Calculated properties

Ni2CrTaO6 (space group R3); DFT-HSE06; largest spin moment on one atom 2.576 μB
Zr4CdC2As (space group P-6m2); SevenNet-0 (machine-learned potential); volume 17.7 Å³ per atom
Sn2SeTe (space group Cm), +0.5% uniaxial strain along [100]; rev-vdW-DF2 (remark: doubtful: the gap is so narrow that the bands may be inverted); mean electron effective mass 0.18 electron masses
Ti8InC4 (space group I4/m); DFT (LDA); density of states within about 0.4 eV of the Fermi level 0.631 states/eV per atom
CdSnSTe (space group P21/m); PET-OMAD-S (machine-learned potential); bulk modulus 53 GPa
Mn4Fe2PtNi3 (space group P4mm); DFT-r2SCAN (remark: doubtful: it relaxed to a cell whose proportions differ from the given one's by over 8%); volume 12.9 Å³ per atom
Pu2O3 (space group P-3m1), +1.2% uniaxial strain along [11-20]; DFT-PBEsol; volume 14.0 Å³ per atom [measured: unstrained Pu2O3 (P-3m1): volume = 15.21 Å³/atom (diffraction)]
K2Au2ZrTe4 (space group C222); DFT (LDA); median energy of the optical transitions 2.879 eV
EuNiSn3 (space group I4mm), +0.8% biaxial strain in the (001) plane; DFT-PBEsol; strain normal to the (001) plane -0.751 %
Rh2CoBi (space group I4/mmm), spins parallel; DFT-PBEsol; volume 15.1 Å³ per atom
Co11Si5 (space group Pm-3m); HISS; density of states within about 0.4 eV of the Fermi level 0.239 states/eV per atom; spin polarisation near the Fermi level 13.22 %; largest spin moment on one atom 1.901 μB
MgNi2Ga (space group Pm-3m); DFT-HSE06 (remark: doubtful: it includes the strain energy of another functional's geometry); formation energy -0.35 eV per atom
WNb2Mo4 (space group R3m); r2SCAN+SOC; density of states within about 0.2 eV of the Fermi level 0.762 states/eV per atom
TiTaRh5Pt (space group Pmm2); DFT-r2SCAN; density 13.58 g/cm³; mean distance to the nearest neighbour 2.708 Å; lattice constant a 3.836 Å; lattice constant b 3.868 Å; lattice constant c 7.735 Å; mean distance from the Rh site to its 12 nearest neighbours 2.725 Å
Nb3VO8F4 (space group Pmm2); DFT-r2SCAN; mean electron effective mass 1.09 electron masses
CdGa4O7 (space group C2/c); MACE-MPA-0 (machine-learned potential); shear modulus (Hill average) 36.08 GPa; Young's modulus (Hill average) 96.63 GPa; Poisson's ratio (Hill average) 0.339; longitudinal speed of sound in a polycrystal 5.428 km/s; transverse speed of sound in a polycrystal 2.678 km/s; elastic Debye temperature 372.8 K